Computed values

Crystal & Space group & Case & Functional & Remark & Result & measured \\
\hline
VTi2Ge2 & P4/mbm & neutral Ti_Ge, 30-atom cell, from the pure elements & r²SCAN+D3(BJ)-ATM+SOC & - & E_form 3.02 eV & - \\
Co2Si & Pnma & - & HSE & - & density of states within about 0.4 eV of the Fermi energy 0.190 states/eV per atom; spin polarization P close to the Fermi level 15.00 %; max. atomic spin moment ms 1.633 Bohr magnetons & - \\
Cu4Ni4Ca3 & I-42m & Fe_Cu, 1 in 12 & OFR2 & - & density of states within about 0.4 eV of the Fermi energy 0.576 states/eV per atom; spin polarization P close to the Fermi level -16.77 %; total magnetization of the cell 3.837 Bohr magnetons; max. atomic spin moment ms 2.845 Bohr magnetons & - \\
TiSr2O3F2 & P4/nmm & Ti-site vanadium, 25% V & GGA-PBEsol & doubtful & calculated max. energy gap near EF 1.239 eV & undoped TiSr2O3F2 (P4/nmm): band gap = 3.36 eV (powder, 295 K, diffuse reflectance) \\
Rh2YB2C & I4/mmm & (100) surface plane, 9.4 Å film & HISS+SOC & - & calculated VBM–CBM gap 0.00 eV & - \\
LaSrAs2O8 & I-4 & - & GGA-PBEsol & - & density of states within about 0.4 eV of the Fermi energy 0.763 states/eV per atom & - \\
HfSnS2Te2 & P-3m1 & neutral Sn-on-Hf antisite, 24-atom cell & HSE06+D3(BJ) & - & density of states within about 0.4 eV of the Fermi energy 0.171 states/eV per atom & - \\
TaCu2Al & P4mm & - & r²SCAN & - & density of states within about 0.2 eV of the Fermi energy 0.351 states/eV per atom; avg. Fermi velocity vF 6.248 10⁵ m/s & - \\
BiBa4TeO & P2_1/m & neutral V_Bi, 28-atom cell & r²SCAN+rVV10+SOC & - & density of states within about 0.4 eV of the Fermi energy 0.720 states/eV per atom & - \\
Tl2GeSe3 & P-1 & As substituting for Se (site 2 of 3), 1 in 18 & HSE & - & calculated max. energy gap near EF 1.354 eV; calculated ε(lowest unoccupied) − ε(highest occupied) 0.000 eV & undoped Tl2GeSe3 (triclinic, P-1): band gap = 1.7 eV \\
W2Ti2CN & I-4m2 & - & GGA-PBEsol & - & volume 12.3 Å³/atom & - \\
Pb6S5 & C2/m & (110) surface plane, 17.6 Å film & PET-MAD-S 1.6 (machine-learned potential) & - & surface energy per unit area 0.18 J m⁻² & - \\
Ni4YAs2 & P4_2/mnm & neutral V_Y, 28-atom cell, from the pure elements & r²SCAN+rVV10 & doubtful: it includes the strain energy of another functional's geometry & E_form 3.91 eV & - \\
Sn3InCuAu & P3m1 & neutral V_Cu (next to 2 In and 6 Sn), 36-atom cell, from the pure elements & GGA-PBEsol & - & E_form 0.18 eV & - \\
NiPtRhW & I-4m2 & (100) surface plane, 5.7 Å film & rev-vdW-DF2 & - & calculated VBM–CBM gap 0.00 eV & - \\
CsCl-type AlNi & - & Al-site vanadium, 1 in 16 & r²SCAN & - & ΔE_sub 1.25 eV & - \\
SrSb2 & P2_1/m & (010) surface plane, 13.0 Å film & GGA-PBEsol & - & density of states within about 0.2 eV of the Fermi energy 0.351 states/eV per atom & - \\
Al4Ag2Ni & I4mm & neutral Ni_Ag (site 2 of 2), 35-atom cell & HSE & - & density of states within about 0.4 eV of the Fermi energy 0.319 states/eV per atom & - \\
BaAuZnIn & R3m & neutral In vacancy, 32-atom cell & r²SCAN & - & avg. 1NN radial relaxation around the defect (+ outward, − inward) -0.052 angstrom; maximum change in position of a host atom 0.229 angstrom & - \\
Co3FeGe & Cmcm & - & optB88-vdW & - & density of states within about 0.2 eV of the Fermi energy 0.821 states/eV per atom; spin polarization P close to the Fermi level -45.35 %; max. atomic spin moment ms 2.778 Bohr magnetons & - \\
Mg3BN3 & P4/mmm & (110) surface plane, 10.9 Å film & SCAN+rVV10 & - & calculated VBM–CBM gap 0.82 eV & - \\
Fe2CuAl3 & - & (110) film, about 8 Å thick, with Au for the outermost Cu & HSE12s & doubtful: the run may have ended in a false, metastable or unconverged electronic or spin state & workfunction 4.57 eV & - \\
PtV4 & R-3m & (10-11) surface plane, 7.0 Å film & GGA-PBEsol & - & surface energy per unit area 3.05 J m⁻² & - \\
BeNaAs & P6_3/mmc & Zn_Na, 1 in 8 & HSE & - & calculated max. energy gap near EF 0.313 eV; calculated ε(lowest unoccupied) − ε(highest occupied) 0.000 eV & - \\
AgMn2Hf3 & P4/mmm & - & PET-OMat-S (machine-learned potential) & - & lowest zone-centre optic mode frequency (negative when imaginary) 52.12 cm^-1 & - \\
Mo2V2Ge3Si5 & Amm2 & Ti_V (next to 3 Ge and 7 Si), 1 in 6 & r²SCAN & - & ΔE_sub -0.10 eV & - \\
TiZrS2Se2 & Cm & - & rVV10 & - & formation energy per atom -1.37 eV atom⁻¹ & - \\
NbInO3 & R-3 & two-dimensional crystal, 2 layers & r²SCAN+rVV10 & - & nearest-neighbor distance averaged over all atoms 2.014 angstrom; separation of the outermost nuclei along the surface normal 12.02 angstrom; mean layer spacing 6.983 angstrom & - \\
GaAl3Cu4Te8 & C2 & - & HSE & - & calculated VBM–CBM gap 1.67 eV & - \\
BiIn2Sb & P4mm & - & LDA & - & density of states within about 0.4 eV of the Fermi energy 0.345 states/eV per atom & - \\
Ta2NbP3 & - & (10-10) film, about 10 Å thick ({11-20} on the underlying hexagonal axes), with Ti for the outermost Ta & optB88-vdW & - & density of states within about 0.2 eV of the Fermi energy 0.678 states/eV per atom & - \\
MoP & I41md & (110) surface, 5.6 Å film & r²SCAN+SOC & - & surface energy per unit area 2.13 J m⁻² & - \\